First-principles data

When orthorhombic Pb1 S1 Sn1 Te1 (No. 59) (-1.2% [001] uniaxial strain) is calculated with LDA (VWN), the calculated band gap E_g is 0.0 eV.

We ran PBEsol on monoclinic Al2 As1 Ga4 P5 (No. 8) (-2% isotropic strain within the (001) plane) and found that its calculated band gap E_g is 1.2 eV.

When hexagonal LaBr3 (No. 176) (+2.4% isotropic strain within the (0001) plane) is calculated with GW (G0W0 from PBE), the calculated band gap E_g is 6.0 eV. As measured, unstrained LaBr3 (P63/m) has a band gap of 5.9 eV.

We ran LDA on rhombohedral Dy1 Na1 S2 (No. 166) and found that its calculated band gap E_g is 0.0 eV.

We ran RPBE+D3 on tetragonal Bi1 Cd1 Li1 (No. 129) (at the lattice parameters of MgLiBi) and found that its calculated band gap E_g is 0.0 eV.

When CdI2-type SnSe2 is calculated with LDA, the calculated band gap E_g is 0.2 eV. Experiment gives it a band gap of 1.31 eV (indirect absorption edge at 5-300 K).

When trigonal Ge1 Si1 (No. 156) is calculated with GW (G0W0 from PBE), the calculated band gap E_g is 0.7 eV. In the lab, Si0.5Ge0.5 (alloy, amorphous) shows an optical gap of 1.43 eV (film, hydrogenated a-Si,Ge:H, about 50 at.% Ge, magnetron sputtered, Tauc plot).

When FeAu7 (I4/mmm) is calculated with PBEsol, the calculated band gap E_g is 0.0 eV.

When trigonal Ge3 Si2 Sn1 (No. 156) is calculated with r²SCAN+rVV10 (remark: doubtful: the gap is so narrow that the bands may be crossed or inverted), the calculated band gap E_g is 0.1 eV.

When Au5Pd (R32) is calculated with PBE, the calculated band gap E_g is 0.0 eV.

When orthorhombic Hf1 O8 Zr3 (No. 25) (+1.2% [001] uniaxial strain) is calculated with HSE06@PBE, the calculated band gap E_g is 6.2 eV.

When rhombohedral Bi1 Rh2 Sb1 Zr2 (No. 160) (+1.5% [0001] uniaxial strain) is calculated with GLLB-SC, the calculated band gap E_g is 1.2 eV.